Simulation summary

## LuAl3C3 [R3m]
r2SCAN results
formation enthalpy: -0.46 eV atom⁻¹

## Ga₄V₂Hf [I4/mmm]
r2SCAN results
net spin moment: 0.00 μB/atom

## Ti₅PtO₁₂ [F222]
r2SCAN+U results
G: 63 GPa
modulus of elasticity: 170 GPa

## HgBaSe₂ [Cmc2₁]
HSE06 results
calculated lowest direct bandgap: 2.70 eV
calculated SOC-corrected band gap: 2.59 eV
experiment: HgBaSe2 (Pmc21): band gap 1.56 eV (optical diffuse reflectance spectroscopy)

## Cd₂Ti [P3̄m1]
PBEsol results
calculated density: 7.99 g/cc
ΔE vs. competing phases: 114 meV atom⁻¹
total density of states (TDOS) at EF: 0.80 per eV per atom

## Tl₂Zr₃B₄ [P6̄m2]
r2SCAN results
V/N: 14.9 Å3/atom

## La₂Li₃As₃ (101̄2) surface [P6₃/mcm]
r2SCAN+rVV10 results
surface energy per unit area: 0.87 J m⁻²

## Ta₄AgLu₁₁O₂₈ [C2]
r2SCANh results
V/N: 12.7 Å3/atom

## AlVFe₂ [R3m]
r2SCAN results
B0: 237 GPa

## CuCsTe [Cmcm]
r2SCAN results
net spin moment: 0.00 μB/atom

## Mg₂YSbN₄ [P2/c]
HSE06 results
calculated band-gap energy: 3.27 eV

## Ta₆MgO₁₆ [Pm]
r2SCAN results
V/N: 11.7 Å3/atom